DFT results

When chalcopyrite copper gallium telluride (+1% axial strain in the [110] direction) is calculated with GW (G0W0 from PBE), the theoretical smallest direct gap is 0.928 eV. In experiments on unstrained CuGaTe2 (chalcopyrite, I-42d), the band gap is 1.23 eV.

We ran HSE06+D3 on beta-krypton difluoride [P42/mnm] and found that its volume is 21.1 Å³/atom.

We ran rMS-RPBEl on a freestanding sheet of PbFI (-1% in-plane uniaxial strain perpendicular to the shortest lattice vector) and found that its ionization energy is 6.46 eV.

We ran PBEsol on 4H-zinc(II) sulfide (-0.5% (11-20) biaxial strain) and found that its onset of strong absorption (10 per μm) is 3.648 eV, its reflectance at 589 nm is 22.14 %, its refractive index at 589 nm is 2.778, its extinction coefficient at 589 nm is 0.007, its refractive index at 193 nm is 2.371 and its extinction coefficient at 193 nm is 2.200. Measurements on unstrained ZnS (β, F-43m) find a refractive index of 2.4.

We ran MACE-MPA-0 (machine-learned potential) on Ru4NiCu5 [P3m1] (remark: without LO-TO splitting) and found that its highest zone-center phonon frequency is 238 cm-1.

We ran PBEsol on BaBiSe2F [P4/nmm] (uniaxial ε_[110] = +1.5%, ε⊥ = 0) and found that its energy relative to the unstrained cell is 1.802 meV/atom and its uniaxial stress, positive in tension is 1.504 GPa.

When AlHBrI [P-3m1] is calculated with r2SCAN+D3(BJ), the formation energy is -0.32 eV/atom.

When cubic perovskite strontium ferrate(IV) (-1% (001) biaxial strain) is calculated with HSE06, the theoretical band gap is 0.00 eV. In the lab, SrFeO3 (Pm-3m) shows a band gap of 0.0 eV (film, ellipsometry).

When In3Al3As5Sb [P3m1] is calculated with PBEsol, the reflectance at 589 nm is 41.27 %, the refractive index at 589 nm is 4.316, the extinction coefficient at 589 nm is 1.067, the refractive index at 193 nm is 0.966 and the extinction coefficient at 193 nm is 2.362.

When NbTi2SiC4 [P3m1] is calculated with r2SCAN, the lattice constant a is 3.274 Å, the lattice constant c is 10.91 Å, the density is 4.340 g/cm³ and the mean distance to the nearest neighbour is 1.990 Å.

When InScZnO4 [R3m] (-2% (0001) biaxial strain) is calculated with r2SCAN, the volume is 12.4 Å³/atom.

We ran PET-MAD-S 1.6+D3(BJ) (machine-learned potential) on C11H24Cl6Tl2Te2 [P-1] and found that its volume is 13.9 Å³/atom.

When In3AlAs2Sb2 [Amm2] is calculated with N12-SX, the theoretical band gap is 0.51 eV.

We ran HSE06 on Cd2Nb2O7 (cadmium pyroniobate) [C2/m] and found that its volume is 15.5 Å³/atom. Experiment gives Cd2Nb2O7 (Fd-3m) a volume of 12.67 Å³/atom (diffraction).

We ran PET-OMAD-S (machine-learned potential) on TiPtGe [P4/nmm] (+2.25% (001) biaxial strain) and found that its energy relative to the unstrained cell is 9.773 meV/atom and its mean in-plane stress, positive in tension is 3.981 GPa.

We ran r2SCAN on La3Ru2Si3 [C2/m] and found that its mean distance from the Si site to its first shell of neighbours is 3.111 Å.